Simulation summary

Within HSE06, TaSn₂ (P6₄22) is found to have an electronic DOS in a window of about ±0.2 eV centered on the Fermi energy of 0.408 states/eV per atom and a total-energy difference E − E_Fddd of 120.1 meV per atom.
fcc Mo was studied in PBEsol+SOC, where its electronic DOS in a window of about ±0.2 eV centered on the Fermi energy equals 1.300 states/eV per atom and its Fermi velocity averaged over the Fermi surface equals 5.239 10⁵ m/s.
Within HSE06+D3(BJ), ZrSn₃S₅Te₃ (P3m1) (remark: doubtful: it includes the strain energy of another functional's geometry) is found to have an E_f of -0.6 eV atom⁻¹.
TiSe₂ (P6₃mc) ((0001) biaxial strain, ε = +1.6%) was studied in r2SCAN+rVV10, where its calculated band gap Eg equals 0.0 eV. Measurements on unstrained TiSe2 (1T, normal state (1x1x1), P-3m1) find a band gap of 0.08 eV (300 K, ARPES).
Sc₄PtCo₂Ga (R3̄m) was studied in PBEsol, where its net magnetization equals 0.2 μB/atom.
NiIr₂Se₄ (C2/m) (-1.6% axial strain in the [001] direction) was studied in PBEsol, where its electronic DOS in a window of about ±0.2 eV centered on the Fermi energy equals 0.690 states/eV per atom, its strain energy Es equals 1.311 meV per atom and its σ (uniaxial, tension positive) equals -1.534 GPa.
EuRuAs (P4/nmm) was studied in optB88-vdW+U, where its calculated band gap Eg equals 0.0 eV.
In₂MnSn₂S₆ (C2/m) was studied in r2SCAN, where its net magnetization equals 0.4 μB/atom.
Ga3AlBN5 (R3m) was studied in r2SCAN, where its directionally averaged hole effective mass (harmonic mean) equals 0.581 m_0.
TiSn3SSe7 (P3m1) (-1.5% biaxial strain in the (0001) plane) was studied in HSE06+D3, where its calculated lowest direct bandgap equals 0.872 eV, its strain energy Es equals 5.231 meV per atom and its average in-plane stress (σxx + σyy)/2 (tensile > 0) equals -2.209 GPa.
Within PET-OMAD-S (machine-learned potential), ScAl₄N₅ (Imm2) is found to have an E_f of -1.5 eV atom⁻¹.
Within HSE06, Gd₂Pd₆In (P3̄m1) (+0.75% axial strain in the [0001] direction) is found to have a net magnetization of 1.6 μB/atom.
Within vdW-DF3-opt1, VCoGe (Pnma) is found to have a V/N of 12 Å³/atom.
Within mBEEF, Na5AgAs2S8 (Pm) (+1.5% uniaxial strain along [010]) is found to have a calculated band gap Eg of 2.1 eV.
La₂NiO₄ (I4/mmm) was studied in PBEsol (remark: not the ground state), where its electronic DOS in a window of about ±0.2 eV centered on the Fermi energy equals 0.270 states/eV per atom, its electron spin polarization in an energy window around EF equals -60.50 % and its maximum site-projected spin moment equals 0.324 Bohr magnetons. Experiment gives La2NiO4 (phase not stated) an ordered moment of 1.68 μB (for Ni, neutron diffraction).
MgMn2HfO6 (R3) was studied in r2SCAN, where its E_f equals -2.8 eV atom⁻¹.
BiAs₂InSe₂Te₄ (Pm) ((001) biaxial strain, ε = +1.5%) was studied in sX-LDA, where its calculated lowest direct bandgap equals 0.462 eV.
CsGeS3 (P-1) was studied in PET-OMat-S (machine-learned potential), where its V/N equals 31 Å³/atom.
Within r2SCAN+D3(BJ), LiGaSTe (P3m1) (remark: doubtful) is found to have an average nearest-neighbor distance of 2.530 angstrom and a unit cell dimension c of 16.70 angstrom.
CsFe2P2 (I4/mmm) was studied in r2SCAN, where its electronic DOS in a window of about ±0.2 eV centered on the Fermi energy equals 0.677 states/eV per atom, its arithmetic mean of the Voigt and Reuss shear moduli equals 38.72 GPa, its Young's modulus E in the Hill approximation equals 95.48 GPa, its C11 equals 139.1 GPa, its C12 equals 48.95 GPa and its C13 equals 29.10 GPa.
Ga₄Al₂As₃Bi₃ (P3m1) ([112̄0], [0001] shear strain component = +1.8%) was studied in optPBE-vdW, where its strain energy Es equals 0.656 meV per atom and its stress in shear equals 0.409 GPa.
Al₃SiCP₂N (Pm) (ordering with Pm symmetry, 46% of pairs unlike) was studied in MACE-MPA-0 (machine-learned potential), where its ΔE relative to the Pm ordered structure (62% unlike pairs) equals 88.91 meV per atom.
Ti₂CoAg (I4/mmm) was studied in PBEsol, where its electronic DOS in a window of about ±0.2 eV centered on the Fermi energy equals 1.153 states/eV per atom, its electron spin polarization in an energy window around EF equals -3.61 % and its maximum site-projected spin moment equals 0.356 Bohr magnetons.
Within r2SCAN, CaPt₂ZnGa (P4/nmm) is found to have a C33 of 173.3 GPa, a C44 of 32.55 GPa, a polycrystalline Poisson's ratio ν (Hill average) of 0.372, a longitudinal acoustic velocity (polycrystalline average) of 3.961 km/s, a vt (polycrystal) of 1.789 km/s and a ΘD (elastic) of 227.6 K.